| crystal | symmetry | system | theory | remark | result | experiment |
|---|---|---|---|---|---|---|
| Fr2LuAgI6 | Fm-3m | - | r2SCAN | - | theoretical electronic band gap 2.67 eV | - |
| KIrS2 | R-3m | - | optB88-vdW | - | second-order elastic constant C13 43.44 GPa; second-order elastic constant C33 87.45 GPa; second-order elastic constant C44 39.60 GPa; Poisson's ratio (Voigt–Reuss–Hill average) 0.257; polycrystalline P-wave velocity 4.671 km/s; isotropic aggregate VS 2.673 km/s | - |
| SnPbSeTe | Pmn2_1 | - | LDA | - | formation energy from the elements -0.33 eV atom⁻¹ | - |
| NaBaSF | P4/nmm | +1.2% axial strain in the [001] direction | r2SCAN | - | ⟨ε⊥⟩ -0.348 % | - |
| Ti6RuAlC4 | P-6m2 | - | PBEsol | - | resistivity ρ at 300 K 31.9 μΩ·cm | - |
| V3InC2 | P63/mmc | - | HSE06 | - | DOS within ~0.4 eV of EF 0.425 states/eV per atom; isotropic shear modulus μ (Hill approximation) 141.2 GPa; isotropic Young's modulus in the Voigt–Reuss–Hill (VRH) scheme 345.6 GPa; second-order elastic constant C11 418.9 GPa; second-order elastic constant C12 106.9 GPa; second-order elastic constant C13 117.3 GPa | - |
| Ga6Se5S | P3m1 | pressurized to 3 GPa | r²SCAN+D3(BJ) | - | average volume per atom 22.2 Å³ per atom | - |
| Cs3RbAu4 | Pm-3m | - | PET-MAD-S 1.6 (machine-learned potential) | - | lowest zone-center optical phonon frequency (negative if imaginary) 18.70 cm⁻¹ | - |
| Be2CdPbSe4 | I-4 | - | PBEsol | - | average volume per atom 23.3 Å³ per atom | - |
| SrPt3In2 | P6/mmm | - | PET-MAD-S 1.6 (machine-learned potential) | - | lowest zone-center optical phonon frequency (negative if imaginary) -34.39 cm⁻¹ | - |
| AuSbO4 | C2/c | - | LDA | without LO-TO splitting | highest Γ-point phonon frequency 692 cm⁻¹ | - |
| In2ZrF6 | C2/m | -2% axial strain in the [100] direction | r2SCAN | - | theoretical lowest direct bandgap 3.281 eV | - |
| indium tantalate (InTaO4) | I4_1/a | with the lattice vectors of BiTaO4 | MACE-MPA-0+D3(BJ) (machine-learned potential) | without LO-TO splitting | highest Γ-point phonon frequency 723 cm⁻¹ | unstrained InTaO4 (P2/c): highest zone-centre phonon = 829 cm⁻¹ (powder, Raman scattering) |
| Ag3AlGa2Se6 | C2 | - | PBEsol | - | isotropic shear modulus μ (Hill approximation) 18.09 GPa; isotropic Young's modulus in the Voigt–Reuss–Hill (VRH) scheme 49.36 GPa; highest Γ-point phonon frequency of the simulation cell 346.0 cm⁻¹; enthalpy of mixing ΔH_mix from the P-4m2 end members AgAlSe2 and AgGaSe2 1.254 meV per atom; Poisson's ratio (Voigt–Reuss–Hill average) 0.364; polycrystalline P-wave velocity 3.923 km/s | - |
| KCdP | P-6m2 | - | PBEsol | - | isotropic shear modulus μ (Hill approximation) 19.46 GPa; isotropic Young's modulus in the Voigt–Reuss–Hill (VRH) scheme 48.84 GPa; second-order elastic constant C11 99.92 GPa; second-order elastic constant C12 41.87 GPa; second-order elastic constant C13 6.58 GPa | - |
| NaIrSSe | R3m | - | PBEsol | without LO-TO splitting | highest Γ-point phonon frequency 308 cm⁻¹ | - |